Computed values

## AlGaB2As2P2 (Pm)
DFT-LDA results
remark: doubtful: the gap is so narrow that the bands may be crossed or inverted
calculated band-gap energy: 0.09 eV

## β-Sn, +2% biaxial strain parallel to (110), zero out-of-plane strain
DFT-LDA results
lowest optical-branch frequency at the BZ center (negative for an imaginary mode): 44.74 cm⁻¹

## PtGdInGe2 (I-4m2)
DFT (PBEsol) results
magnetic moment: 1.37 μ_B/atom

## L1₂-ordered AgPd3, -2.25% biaxial strain parallel to (001), zero out-of-plane strain
hybrid DFT (HSE06) results
remark: without LO-TO splitting
top zone-centre optical mode: 233 cm⁻¹

## RuLaSrBaO6 (R3), +3% [11-20] uniaxial strain
rev-vdW-DF2 results
remark: not the ground state
largest atomic spin magnetic moment: 1.946 Bohr magnetons

## Au2VNb (P4/mmm)
HSE03 results
lowest optical-branch frequency at the BZ center (negative for an imaginary mode): 72.43 cm⁻¹

## La2Cu2GeZn (P-6m2)
DFT (r2SCAN) results
V/N: 22.2 Å^3/atom

## CoAuS2 (P63/mmc)
hybrid DFT (HSE06) results
effective mass of electrons: 0.55 m_0

## Al2GaPAs2 (I-4m2), +2% [001] uniaxial strain
DD-r2SCANH results
calculated E_g^dir: 2.343 eV

## PtRh2DyB (P4/mmm)
hybrid DFT (HSE06) results
remark: without LO-TO splitting
top zone-centre optical mode: 576 cm⁻¹

## NaLaOS (P4/nmm)
SevenNet-l3i5 (machine-learned potential) results
elastic stiffness c44: 21.67 GPa
Poisson's ratio ν_H in the Hill approximation: 0.297
polycrystalline P-wave velocity: 4.855 km s⁻¹
polycrystalline shear wave velocity: 2.608 km s⁻¹
elastic Debye temperature θ_D: 319.3 K

## stannite-type SnCdCu2Se4, +1.5% [001] uniaxial strain
hybrid DFT (HSE06) results
calculated E_g^dir: 0.725 eV
strain energy: 0.743 meV atom⁻¹
σ (uniaxial, tension positive): 0.520 GPa
lab value: unstrained SnCdCu2Se4 (I-42m): band gap 0.96 eV

## Ge2Bi2Te3Se3 (Cm)
r2SCAN+rVV10 results
remark: doubtful: it includes the strain energy of another functional's geometry
formation enthalpy: -0.27 eV/atom

## SrZnO2 (Pnma), at 8 GPa
DFT (r2SCAN) results
lowest optical-branch frequency at the BZ center (negative for an imaginary mode): 35.54 cm⁻¹

## GaAuZr (F-43m)
DFT (PBEsol) results
remark: doubtful: two programs disagree under PBEsol
V/N: 20.1 Å^3/atom

## GaLaF6 (R-3)
DFT (r2SCAN) results
remark: doubtful: the cell's symmetry or starting geometry may have kept it from a lower structure
V/N: 18.8 Å^3/atom